{"formula": "indium telluride (InTe)", "sg": "Immm, #71", "xc": "DFT-PBEsol", "K0 [GPa]": 50, "expt.": "InTe (I4/mcm): bulk modulus 28.7 GPa (high-pressure diffraction)"}
{"formula": "Si₃C₂Ge", "sg": "I4̄m2, #119", "xc": "PET-MAD-S 1.6 (machine-learned potential)", "K0 [GPa]": 163}
{"formula": "Zr₄P₃N", "sg": "Pm3̄m, #221", "xc": "DFT-PBEsol", "K0 [GPa]": 162}
{"formula": "Hf₂SrBa₃SeS₇", "sg": "P1, #1", "xc": "MACE-MPA-0 (machine-learned potential)", "K0 [GPa]": 28}
{"formula": "ZnCu₂GeSe₂Te₂", "sg": "Fmm2, #42", "xc": "DFT-PBEsol", "K0 [GPa]": 62}
{"formula": "PdAlTe4", "sg": "C2/m", "xc": "PET-OMAD-S (machine-learned potential)", "K0 [GPa]": 56}
{"formula": "Ir-Pd-Cu-Ga compound IrPdCuGa", "sg": "F4̄3m, #216", "xc": "PET-OMAD-S (machine-learned potential)", "K0 [GPa]": 196}
{"formula": "sodium mercury bismuth fluoride (NaHgBiF₆)", "sg": "P3, #143", "xc": "DFT-r2SCAN", "K0 [GPa]": 86}
{"formula": "Al₂In₃P₄Sb", "sg": "Imm2, #44", "xc": "DFT-PBEsol", "K0 [GPa]": 67}
{"formula": "Sc5AgSe8", "sg": "F-43m", "xc": "PET-MAD-S 1.6 (machine-learned potential)", "K0 [GPa]": 62}
{"formula": "Ta-Rh-Co-Cu compound TaRhCoCu", "sg": "F4̄3m, #216", "xc": "PET-OMat-S (machine-learned potential)", "K0 [GPa]": 220}
{"formula": "ZrRu2Sn", "sg": "Fm-3m", "xc": "DFT-PBEsol", "K0 [GPa]": 214}
{"formula": "La-Ag-Pt-In compound LaAgPt₂In₂", "sg": "Cccm, #66", "xc": "PET-OMAD-S (machine-learned potential)", "K0 [GPa]": 114}
{"formula": "gold copper indium telluride (AuCuIn₂Te₄)", "sg": "I4̄, #82", "xc": "DFT-PBEsol", "K0 [GPa]": 51}
{"formula": "Na₄H₂O₂BrCl", "sg": "Pm, #6", "xc": "DFT-PBEsol", "K0 [GPa]": 27}
{"formula": "KNa2BiBr6", "sg": "R3", "xc": "DFT-PBEsol", "K0 [GPa]": 15}
{"formula": "Al₃AgAs₂Te₂", "sg": "P4̄m2, #115", "xc": "PET-MAD-S 1.6 (machine-learned potential)", "K0 [GPa]": 55}
{"formula": "indium iron fluoride (InFeF₆)", "sg": "P1̄, #2", "xc": "SevenNet-l3i5 (machine-learned potential)", "K0 [GPa]": 16}
{"formula": "Cr₃Rb₃TeS₅", "sg": "Cm, #8", "xc": "PET-OMat-S (machine-learned potential)", "K0 [GPa]": 47}
{"formula": "Ag₂CaGeS₄", "sg": "I222, #23", "xc": "PET-OMat-S (machine-learned potential)", "K0 [GPa]": 30}
{"formula": "TiRhP", "sg": "F-43m", "xc": "PET-OMat-S (machine-learned potential)", "K0 [GPa]": 168}
{"formula": "ZnMn4S2Te3", "sg": "R3m", "xc": "PET-OMat-S (machine-learned potential)", "K0 [GPa]": 37}
{"formula": "Zn₃BeSeTeS₂", "sg": "Pmm2, #25", "xc": "DFT-PBEsol", "K0 [GPa]": 68}
{"formula": "Ca-Rh-Ag-Ga compound Ca₂RhAgGa", "sg": "Imm2, #44", "xc": "DFT-PBEsol", "K0 [GPa]": 66}